Compound  Symmetry  Case  Functional  Result  measured
rock-salt NNp  -  -  GGA-PBEsol  lattice parameter along the a axis 4.794 angstrom  a = 4.897 Å (300 K)
Al$_4$O$_7$Sr  C2/c  Al-site Cu (site 2 of 2), 1 out of 16  HSE  lattice parameter along the a axis 13.13 angstrom; b-axis lattice constant 9.041 angstrom; c-axis lattice parameter 5.553 angstrom; average distance from the dopant site to its 4 nearest neighbors 1.851 angstrom; per-atom volume change ΔV/V$_0$ 0.677 %  -
S$_4$Sn$_3$Te$_4$Ti  Cm  Te-site Cl (site 1 of 3), 1 out of 8  r²SCAN  lattice parameter along the a axis 13.27 angstrom; b-axis lattice constant 7.916 angstrom; c-axis lattice parameter 7.715 angstrom; average distance from the dopant site to its 3 nearest neighbors 2.804 angstrom; per-atom volume change ΔV/V$_0$ -0.572 %  -
Ni$_6$Pd  I4/mmm  Pd-site Au, 1 out of 5  r²SCAN  lattice parameter along the a axis 2.549 angstrom; c-axis lattice parameter 24.37 angstrom; average distance from the dopant site to its 12 nearest neighbors 2.632 angstrom; per-atom volume change ΔV/V$_0$ 0.677 %  -
Al3GaN2PSb  Amm2  -  r²SCAN  lattice parameter along the a axis 3.414 angstrom; b-axis lattice constant 7.379 angstrom; c-axis lattice parameter 10.40 angstrom; density ρ 4.202 g/cc; mean distance to the closest neighbouring atom 2.101 angstrom; average bond length from Ga to its 2 closest atoms 2.083 angstrom  -
PdS$_6$Ta$_2$  C2/m  Ta-site Ru, 1 out of 6  r²SCAN+D3(BJ)  lattice parameter along the a axis 11.83 angstrom; b-axis lattice constant 3.220 angstrom; c-axis lattice parameter 9.896 angstrom; average distance from the dopant site to its 7 nearest neighbors 2.437 angstrom; per-atom volume change ΔV/V$_0$ -1.777 %  -
Ba$_2$LaO$_6$Ta  R$\bar{3}$  Ba-site Cs, dopant: Cs, 12.5%  r²SCAN  lattice parameter along the a axis 6.164 angstrom; c-axis lattice parameter 14.90 angstrom; average distance from the dopant site to its 3 nearest neighbors 2.993 angstrom; per-atom volume change ΔV/V$_0$ 0.892 %  -
Mn2B  Fddd  -  r²SCAN  lattice parameter along the a axis 4.100 angstrom; b-axis lattice constant 7.077 angstrom; c-axis lattice parameter 14.16 angstrom; density ρ 7.802 g/cc; mean distance to the closest neighbouring atom 2.105 angstrom; separation of the closest pair of atoms 2.045 angstrom  density = 7.19 g/cm³ (orthorhombic, FeCrB type, single crystal, X-ray diffraction)
L12 NbRu$_3$  Pm$\bar{3}$m  Nb-site Gd, 1 out of 8  GGA-PBEsol  lattice parameter along the a axis 3.871 angstrom; average distance from the dopant site to its 12 nearest neighbors 2.832 angstrom; per-atom volume change ΔV/V$_0$ 1.556 %  -
cubic CZr  -  Zr-site Ca, 1 out of 16  r²SCAN  lattice parameter along the a axis 4.730 angstrom; average distance from the dopant site to its 6 nearest neighbors 2.454 angstrom; per-atom volume change ΔV/V$_0$ 1.166 %  -
CdZnTe2  P3m1  -  r²SCAN  lattice parameter along the a axis 4.461 angstrom; c-axis lattice parameter 7.391 angstrom  -
MnNa$_2$O$_6$Te  R3  Mn-site Fe, 1 out of 4  r²SCAN  lattice parameter along the a axis 5.124 angstrom; c-axis lattice parameter 15.83 angstrom; average distance from the dopant site to its 6 nearest neighbors 1.951 angstrom; per-atom volume change ΔV/V$_0$ 0.473 %  -
LaLuO$_8$Ta$_2$  P2  Ta-site Hf (site 2 of 2), 1 out of 4  r²SCAN  lattice parameter along the a axis 5.198 angstrom; b-axis lattice constant 5.600 angstrom; c-axis lattice parameter 5.391 angstrom; average distance from the dopant site to its 6 nearest neighbors 2.078 angstrom; per-atom volume change ΔV/V$_0$ 0.407 %  -
Sr2AuZn3  Fmmm  -  r²SCAN  lattice parameter along the a axis 8.498 angstrom; b-axis lattice constant 9.032 angstrom; c-axis lattice parameter 15.62 angstrom  -
Ag$_2$Sr$_5$Zn  Fmmm  Sr-site K (9-fold site), 1 out of 20  r²SCAN  lattice parameter along the a axis 12.02 angstrom; b-axis lattice constant 12.05 angstrom; c-axis lattice parameter 15.97 angstrom; average distance from the dopant site to its 9 nearest neighbors 3.746 angstrom; per-atom volume change ΔV/V$_0$ 0.483 %  -
rutile-type O$_2$Ru  -  O-site S, 1 out of 16  r²SCAN  lattice parameter along the a axis 4.548 angstrom; c-axis lattice parameter 3.133 angstrom; average distance from the dopant site to its 3 nearest neighbors 2.133 angstrom; per-atom volume change ΔV/V$_0$ 3.859 %  -
Zr2Cr3Si  P63/mmc  Mn substituting for Cr, 1 in 18  r²SCAN  lattice parameter along the a axis 4.963 angstrom; c-axis lattice parameter 8.357 angstrom; average distance from the dopant site to its 6 nearest neighbors 2.503 angstrom; per-atom volume change ΔV/V$_0$ -0.249 %  -
CSc$_2$  P$\bar{3}$m1  Sc-site Ir, 1 out of 18  r²SCAN  lattice parameter along the a axis 3.304 angstrom; c-axis lattice parameter 5.599 angstrom; average distance from the dopant site to its 3 nearest neighbors 2.151 angstrom; per-atom volume change ΔV/V$_0$ -2.203 %  -
As$_2$La  P2$_1$/c  -  r²SCAN  lattice parameter along the a axis 4.259 angstrom; b-axis lattice constant 6.980 angstrom; c-axis lattice parameter 10.73 angstrom; density ρ 6.276 g/cc; mean distance to the closest neighbouring atom 2.668 angstrom; angle β between the conventional lattice vectors a and c 106.6 deg  As2La (high-temperature As2La type (above 750 C), C2/c): density = 6.389 g/cm³ (B2/b setting, gamma = 135.16 deg, X-ray diffraction)
F$_2$Rb  I4/mmm  F-site O, 1 out of 16  r²SCAN  lattice parameter along the a axis 3.905 angstrom; c-axis lattice parameter 7.486 angstrom; mean separation between the doped site and its nearest neighbour (NN) 1.421 angstrom; per-atom volume change ΔV/V$_0$ 1.763 %  -
CoI$_{12}$Y$_7$  R$\bar{3}$  -  HSE  lattice parameter along the a axis 15.54 angstrom; c-axis lattice parameter 10.89 angstrom  -
BaAg2IrF8  P2/m  -  r²SCAN  lattice parameter along the a axis 4.437 angstrom; b-axis lattice constant 7.722 angstrom; c-axis lattice parameter 5.519 angstrom  -
BaGeNi$_2$  R$\bar{3}$m  Ni-site Fe, 1 out of 16  r²SCAN  lattice parameter along the a axis 4.141 angstrom; c-axis lattice parameter 16.68 angstrom; average distance from the dopant site to its 6 nearest neighbors 2.446 angstrom; per-atom volume change ΔV/V$_0$ 0.879 %  -
D019 Fe$_3$Sn  -  Fe-site Zn, 1 out of 18  r²SCAN  lattice parameter along the a axis 5.513 angstrom; c-axis lattice parameter 4.349 angstrom; average distance from the dopant site to its 12 nearest neighbors 2.730 angstrom; per-atom volume change ΔV/V$_0$ 1.135 %  -
Au$_3$BaMg$_2$  P4/mmm  -  r²SCAN  lattice parameter along the a axis 3.455 angstrom; c-axis lattice parameter 10.83 angstrom; density ρ 9.980 g/cc; mean distance to the closest neighbouring atom 2.940 angstrom; average bond length from Ba to its 14 closest atoms 3.502 angstrom  -
CdHgAsBr  Pmma  -  HSE06+D3  lattice parameter along the a axis 11.02 angstrom; b-axis lattice constant 4.688 angstrom; c-axis lattice parameter 9.778 angstrom; density ρ 6.151 g/cc; mean distance to the closest neighbouring atom 2.593 angstrom; average interlayer distance d 9.778 angstrom  -
Ba$_2$Cu$_3$S$_6$V  C2/c  S-site P (4-fold site), 1 out of 12  r²SCAN  lattice parameter along the a axis 15.19 angstrom; b-axis lattice constant 8.943 angstrom; c-axis lattice parameter 10.72 angstrom; average distance from the dopant site to its 4 nearest neighbors 2.272 angstrom; per-atom volume change ΔV/V$_0$ -0.389 %  -
AuLaS$_2$  C2/m  La-site Pr, 1 out of 9  r²SCAN  lattice parameter along the a axis 7.520 angstrom; b-axis lattice constant 4.592 angstrom; c-axis lattice parameter 7.128 angstrom; average distance from the dopant site to its 6 nearest neighbors 2.891 angstrom; per-atom volume change ΔV/V$_0$ -0.366 %  -
A15 AuTa$_3$  -  Ta-site Hf, 1 out of 24  r²SCAN  lattice parameter along the a axis 5.220 angstrom; average distance from the dopant site to its 14 nearest neighbors 3.056 angstrom; per-atom volume change ΔV/V$_0$ 0.524 %  -
Y3Sc2AlN6  C2/m  -  r²SCAN  lattice parameter along the a axis 5.699 angstrom; b-axis lattice constant 9.865 angstrom; c-axis lattice parameter 5.677 angstrom; density ρ 5.165 g/cc; mean distance to the closest neighbouring atom 2.272 angstrom; angle β between the conventional lattice vectors a and c 109.6 deg  -
MnNb$_6$Rh  Pm$\bar{3}$  -  r²SCAN  lattice parameter along the a axis 5.109 angstrom  -
FeNZr$_3$  Cmcm  Fe-site Co, 1 out of 6  GGA-PBEsol  lattice parameter along the a axis 3.246 angstrom; b-axis lattice constant 11.09 angstrom; c-axis lattice parameter 8.659 angstrom; average distance from the dopant site to its 6 nearest neighbors 2.623 angstrom; per-atom volume change ΔV/V$_0$ 0.027 %  -